{"compound": "Al6Co6Ti", "space_group": "Immm", "system": "+1% biaxial strain in the (001) plane", "method": "GGA-PBEsol", "volume [Å³ per atom]": 13}
{"compound": "C8H2F4O4", "space_group": "C2/m", "system": "at 4.5 GPa", "method": "HSE06+D3", "volume [Å³ per atom]": 10}
{"compound": "AsSe5Zr4", "space_group": "C2/m", "system": "+1.2% biaxial strain in the (001) plane", "method": "MACE-MPA-0 (machine-learned potential)", "volume [Å³ per atom]": 24}
{"compound": "S8Sn2TiV", "space_group": "P-3m1", "method": "rVV10", "volume [Å³ per atom]": 21}
{"compound": "Co2Cu3Ni6Ru4", "space_group": "C2/m", "system": "-1.5% uniaxial strain along [010]", "method": "HSE", "remark": "doubtful: the cells may be in different spin or electronic states, so their differences needn't come from the stated change", "volume [Å³ per atom]": 12}
{"compound": "Co2MoRu3", "space_group": "P-6m2", "method": "mBEEF", "remark": "doubtful", "volume [Å³ per atom]": 13}
{"compound": "Cd4BeS5", "space_group": "R3m", "method": "r²SCAN", "volume [Å³ per atom]": 23}
{"compound": "C13H10N4O5", "space_group": "C2", "system": "-1.5% biaxial strain in the (010) plane", "method": "r²SCAN+D3(BJ)-ATM", "volume [Å³ per atom]": 9, "observed": "unstrained C13H10N4O5 (C2): volume 9.89 Å³/atom (120 K, diffraction)"}
{"compound": "Al7As2Sb5", "space_group": "R3m", "system": "at 3 GPa", "method": "MACE-MPA-0 (machine-learned potential)", "volume [Å³ per atom]": 27}
{"compound": "Ag6GaZn", "space_group": "P-6m2", "system": "at 9 GPa", "method": "r²SCAN", "volume [Å³ per atom]": 16}
{"compound": "BeGeNa2S4", "space_group": "I-4", "method": "PET-OMat-S (machine-learned potential)", "volume [Å³ per atom]": 21}
{"compound": "Al4Fe2Mn", "space_group": "R-3m", "method": "r²SCAN", "volume [Å³ per atom]": 14}
{"compound": "ordered Ga0.5In0.5S", "space_group": "R-3m", "method": "r²SCAN", "volume [Å³ per atom]": 21}
{"compound": "BaSe2Te", "space_group": "P-421m", "method": "MACE-MPA-0 (machine-learned potential)", "volume [Å³ per atom]": 32}
{"compound": "Hf2NbSe2Te4", "space_group": "P3m1", "method": "r²SCAN+rVV10", "volume [Å³ per atom]": 28}
{"compound": "Cd6MgS7", "space_group": "R3m", "method": "PET-OMat-S (machine-learned potential)", "volume [Å³ per atom]": 26}